DFT results

With PBEsol, we obtain for ordered Hf0.2Zr0.8O2 (space group I4/mmm) (-2.25% biaxial strain in the (001) plane) an out-of-plane strain ε_⊥ for the (001) orientation of 0.936 %.

With PBEsol, we obtain for CoNiGeSi (space group P2_1/m) (+2% biaxial strain in the (010) plane, other dimensions held) (remark: doubtful) a total energy per atom referenced to zero strain of 11.71 meV atom⁻¹.

With PBE, we obtain for YSc4N5 (space group Immm) (+3% biaxial strain in the (001) plane, other dimensions held) a total energy per atom referenced to zero strain of 29.17 meV atom⁻¹ and a mean in-plane stress σ_∥ (positive = tensile) of 12.41 GPa.

With MACE-MPA-0 (machine-learned potential), we obtain for Hf3MoN2 (space group Amm2) a shear modulus (VRH average) of 65.30 GPa and a polycrystalline Young's modulus (Hill) of 178.7 GPa.

With PBE, we obtain for HfSn3O8 (space group Pmmm) (remark: doubtful: the differences between the cells may be largely numerical noise or rounding) a directionally averaged hole effective mass (harmonic mean) of 1.593 m₀.

With PBE+D3(BJ), we obtain for ordered WSe1.75Te0.25 (space group Cm) (+0.8% uniaxial strain along [010]) a directionally averaged hole effective mass (harmonic mean) of 0.885 m₀, a total energy per atom referenced to zero strain of 0.705 meV atom⁻¹ and a tension-positive uniaxial stress of 1.424 GPa.

Calculations on Cu2TlSe2 (space group I4/mmm) (+2.4% biaxial strain in the (100) plane) with PBEsol yield an average volume per atom of 21 Å^3/atom.

Calculations on ordered Sn0.25Ge0.5625Si0.1875 (space group P3m1) (+1.5% uniaxial strain along [0001]) with GFN1-xTB (tight binding) yield an average volume per atom of 26 Å^3/atom.

With PBEsol, we obtain for paraelectric LiNbO3 (at 8 GPa) an effective mass of electrons of 0.59 m₀.

Calculations on VMoN2 (space group P-6m2) with PBEsol yield a D_calc of 7.957 g/cm3, a mean nearest-neighbor separation of 2.088 Å, a lattice parameter a of 2.832 Å, a unit cell dimension c of 5.256 Å and a ⟨d⟩ from the V site to its 6 NNs of 2.078 Å.

Calculations on beta-Li3PO4 with PET-MAD-S 1.6 (machine-learned potential) yield an average volume per atom of 10 Å^3/atom. Measurements on Li3PO4 (Pmn21) find a volume of 9.72 Å³/atom (diffraction).

With LDA, we obtain for hcp Ag (space group P63/mmc) (started as hcp) a longitudinal sound velocity v_l (polycrystalline) of 4.104 km s⁻¹, a polycrystalline shear wave velocity of 1.884 km s⁻¹ and a Debye temperature from elastic wave velocities of 248.9 K. As measured, Ag (Fm-3m) has a longitudinal speed of sound of 3.65 km/s (isotropic) and a transverse speed of sound of 1610 m/s (298 K). As measured, Ag (phase not stated) has a Debye temperature of 225 K (limit as T approaches 0 K).

Calculations on ordered Si0.5Sn0.5 (space group P6_3mc) (+0.5% biaxial strain in the (0001) plane) with PBE (remark: doubtful) yield an out-of-plane strain ε_⊥ for the (0001) orientation of -0.173 %.

With PBE, we obtain for Nd6Mn4Pt12Pd (space group I4/mmm) a heat of formation of -0.8 eV per atom.

With PBEsol, we obtain for chalcopyrite CuInTe2 (+2.25% biaxial strain in the (110) plane) a theoretical VBM–CBM gap of 0.0 eV. When unstrained CuInTe2 (I-42d) is measured, the band gap is 1.06 eV.

Calculations on ordered Sc0.8In0.2N (space group R-3m) (+1.5% biaxial strain in the (0001) plane, other dimensions held) with PBEsol yield a mean in-plane stress σ_∥ (positive = tensile) of 7.371 GPa.

Calculations on Ti3Ga (space group Fm-3m) with PET-OMat-S (machine-learned potential) yield a compression modulus of 107 GPa.

With MACE-MPA-0 (machine-learned potential), we obtain for PbB2GeO6 (space group R-3) (remark: without LO-TO splitting) a highest phonon wavenumber at q = 0 (without LO–TO splitting) of 1163 cm^-1.

Calculations on ordered Sc2OsIn0.5Al0.5 (space group Pmmm) with PBEsol (remark: doubtful: it includes the strain energy of another functional's geometry) yield a heat of formation of -0.5 eV per atom.

Calculations on CuPt-ordered In0.5Ga0.5Sb (space group R3m) (-1.5% biaxial strain in the (0001) plane) with r2SCAN (remark: without LO-TO splitting) yield a highest phonon wavenumber at q = 0 (without LO–TO splitting) of 210 cm^-1.

Calculations on ordered InP0.5As0.5 (space group P-4m2) (+2.4% biaxial strain in the (001) plane, other dimensions held) with GFN1-xTB (tight binding) yield a total energy per atom referenced to zero strain of 11.86 meV atom⁻¹ and a mean in-plane stress σ_∥ (positive = tensile) of 2.749 GPa.

Calculations on ScHf2TaO8 (space group I-4) (+1% biaxial strain in the (001) plane) with PET-OMat-S (machine-learned potential) yield an average volume per atom of 11 Å^3/atom.

With GW (G0W0 from PBE), we obtain for CuInCl4 (space group Cmmm) (at 6 GPa) a theoretical minimum vertical band gap of 1.149 eV.

Calculations on KScSTe (space group R3m) (+0.75% uniaxial strain along [11-20]) with PBE yield an average volume per atom of 28 Å^3/atom.

With PBE, we obtain for Ba2BiNbO6 (space group Amm2) a lowest zone-center optical phonon frequency (negative if imaginary) of 38.67 cm^-1.

Calculations on ordered AlP0.5As0.5 (space group R3m) (+2.4% biaxial strain in the (0001) plane) with GFN1-xTB (tight binding) yield a total energy per atom referenced to zero strain of 10.55 meV atom⁻¹ and a mean in-plane stress σ_∥ (positive = tensile) of 3.149 GPa.

With LAK, we obtain for ZrTaNb2N4 (space group P3m1) a density of states N(E) averaged over approximately E_F ± 0.2 eV of 0.228 states/eV per atom.

Calculations on Ti2ZrCN2 (space group P3m1) (-2% uniaxial strain along [1-100]) with r2SCAN yield an average volume per atom of 11 Å^3/atom.

Calculations on ScInSiGeO7 (space group P1) (-2.4% biaxial strain in the (001) plane) with r²SCANh yield a theoretical minimum vertical band gap of 4.998 eV.

With PBE, we obtain for FeSi-type RuSi (space group P213) (at 4.5 GPa) a lowest zone-center optical phonon frequency (negative if imaginary) of 161.4 cm^-1.

Calculations on ordered PbHf0.5Ti0.5O3 (space group P4/mmm) with PBE (remark: doubtful) yield an effective mass of electrons of 0.76 m₀.

With PBE, we obtain for NiPd5Ge2Si (space group Pm) a density of states N(E) averaged over approximately E_F ± 0.2 eV of 0.247 states/eV per atom.